DFT results

When unstrained TiGe2 (Fddd) is measured, the volume is 15.97 Å³/atom (diffraction).
Q: What does PET-MAD-S 1.6 (machine-learned potential) give for TiSi2-type TiGe₂ ((001) in-plane biaxial strain of -0.5%)?
A: The V/N is 15.8 A^3/atom.

Q: What does vdW-DF-C09 give for Cs2SCl6 (Fm-3m)?
A: The m_e* is 0.53 m_0.

Task: estimate the SCAN result for HfTi3Zn4 (I4/mmm).
Answer: electronic DOS in a window of about ±0.2 eV centered on the Fermi energy 0.891 states/eV per atom

Task: estimate the PBEsol+D3 result for AgIn₂AsS₂ (#119) (P = 4 GPa).
Answer: V/N 23.7 A^3/atom

Task: estimate the r2SCAN result for ordered Sn₀.₅Si₃.₅Ge₃C (#44).
Answer: V/N 19.0 A^3/atom

Q: What does r2SCAN give for Au₂ZnSiS₄ (#121) (remark: doubtful)?
A: The harmonic average of the effective mass of holes over crystal directions is 0.342 m_0.

Q: What does LDA (VWN) give for Ir₂CuAl (#123)?
A: The electronic DOS in a window of about ±0.2 eV centered on the Fermi energy is 0.947 states/eV per atom and the mean carrier speed at the Fermi energy is 3.059 10⁵ m/s.

Task: estimate the mBJ result for TlHCl (#139).
Answer: harmonic average of the effective mass of holes over crystal directions 1.108 m_0

Task: estimate the rVV10 result for ordered Hf₀.₅Ti₀.₅Te₂ (#10) (P = 4.5 GPa).
Answer: electronic DOS in a window of about ±0.2 eV centered on the Fermi energy 0.388 states/eV per atom

Q: What does PBEsol give for Hf4Ti4BiAsSb2 (Amm2) (remark: doubtful: the cell and its end members may not have kept one structure)?
A: The ΔE_mix vs. I4mm Hf₂Ti₂BiSb and I4mm Hf₂Ti₂AsSb is 27.30 meV per atom.

Task: estimate the SevenNet-0 (machine-learned potential) result for LaSeF (R-3m).
Answer: V/N 25.2 A^3/atom

Q: What does r2SCAN give for KHI2 (I4/mcm)?
A: The crystal density is 3.489 g/cm³, the average nearest-neighbour interatomic distance is 2.357 angstrom, the a-axis lattice constant is 8.044 angstrom, the lattice constant c is 8.647 angstrom and the first-shell ⟨d⟩ at the I site is 1.912 angstrom.

Q: What does PBEsol give for LaScO₂ (#166)?
A: The minimum optical phonon frequency ω_min at the Γ point (imaginary modes negative) is 134.3 1/cm.

Task: estimate the PET-MAD-S 1.6 (machine-learned potential) result for W₃SiGe₅ (#5) (strained +5.4% in shear between [001] and [010]).
Answer: strain energy 17.19 meV per atom and shear stress 6.951 GPa

Task: estimate the PBEsol result for Ca₂Rh₃Ni₂B₄ (#69).
Answer: Debye temperature from elastic constants 502.0 K

Q: What does HISS give for Ca2PdIn (Cmmm)?
A: The computed bandgap is 0.00 eV.